evGW0@r2SCAN predicts that BeHg3S4 (space group P-43m) has a calculated minimum vertical band gap of 1.369 eV. WC gives HfO2 (space group Pbcn) a calculated minimum vertical band gap of 4.713 eV. As measured, HfO2 (monoclinic, P21/c) has a smallest direct gap of 5.61 eV (powder, 300 K, diffuse reflectance). r2SCAN gives Al2 Ga4 In1 Sb7 (space group R3m) a calculated minimum vertical band gap of 0.218 eV. LDA predicts that HfSn2Se3S3 (space group R3) has a calculated minimum vertical band gap of 0.660 eV.